Simulation summary

## rock-salt RbF [Fm-3m]
GGA-PBEsol results
optical dielectric constant: 2.15
experiment: electronic permittivity = 1.93 (NaCl structure, 290 K)

## BiMg$_{2}$VO$_{6}$ [Pnma]
HSEsol results
optical dielectric constant: 3.64

## samarium(III) phosphate [P2$_{1}$/c]
BLYP results
optical dielectric constant: 3.41

## gallium(III) antimonide, on the r2SCAN+D4 structure
r²SCAN results
optical dielectric constant: 15.2
experiment: electronic permittivity = 14.4 (table mostly at 300 K)

## niningerite (magnesium monosulfide)
PBE0 results
optical dielectric constant: 4.90
experiment: electronic permittivity = 5.11 (rock-salt)

## BaNd$_{2}$ZnO$_{5}$ [I4/mcm], on the r2SCAN+rVV10 structure
r²SCAN results
optical dielectric constant: 4.45

## Ba$_{2}$TbNbO$_{6}$ [I4/m]
r²SCAN results
optical dielectric constant: 4.47

## lithium manganese(II) phosphate [Pnma], on the r2SCAN+rVV10 structure
HSE results
remark: on the structure from r²SCAN+rVV10
optical dielectric constant: 2.82

## burnt lime
r²SCANh results
optical dielectric constant: 3.37
experiment: electronic permittivity = 3.28 (NaCl type)

## cuprous azide [I4$_{1}$/a]
HSEsol results
optical dielectric constant: 3.80

## α-lithium iodate, on the r2SCAN structure
r²SCAN with independent particles and HSE06's gap results
optical dielectric constant: 3.69
experiment: electronic permittivity = 3.06 (along c, measured optical dielectric tensor)

## zinc-blende CdTe [F-43m]
RPBE results
optical dielectric constant: 8.81
experiment: electronic permittivity = 7.2 (zincblende, 300 K)

## B2 thallium monobromide
GGA-PBE results
optical dielectric constant: 5.70
experiment: electronic permittivity = 5.4 (from n squared)

## cubic diamond (carbon)
PBE0 results
optical dielectric constant: 5.54
experiment: electronic permittivity = 5.5 (diamond)

## monoclinic GaTe [C2/m], on the r2SCAN+D4 structure
r²SCAN results
optical dielectric constant: 8.48
experiment: electronic permittivity = 6.2

## tetraboron carbide [Cm], on the r2SCAN structure
r²SCAN with independent particles and HSE06's gap results
optical dielectric constant: 6.64

## Li2TiGeO5 [P4/nmm]
B3LYP results
optical dielectric constant: 3.29

## orthorhombic terbium manganite, on the r2SCAN structure
HSE results
remark: on the structure from r²SCAN
optical dielectric constant: 4.92
experiment: electronic permittivity = 5.5 (orthorhombic perovskite, single crystal, along b, fit to infrared reflectivity)

## Sr$_{2}$InNbO$_{6}$ [P2$_{1}$/c]
PBE0 results
optical dielectric constant: 4.08

## rock salt sodium iodide
BLYP results
optical dielectric constant: 3.16
experiment: electronic permittivity = 3.01 (293 K)

## rutile ZnF2 [P42/mnm]
B3LYP results
optical dielectric constant: 2.31

## CoNb2O6 [Pbcn]
revPBE results
optical dielectric constant: 7.03

## α-caesium chloride
B3LYP results
optical dielectric constant: 2.53
experiment: electronic permittivity = 2.6 (square of refractive index)

## spinel cadmium dichromium tetraoxide
revPBE results
optical dielectric constant: 6.04
experiment: electronic permittivity = 4.6 (cubic spinel, single crystal, infrared reflectivity fit)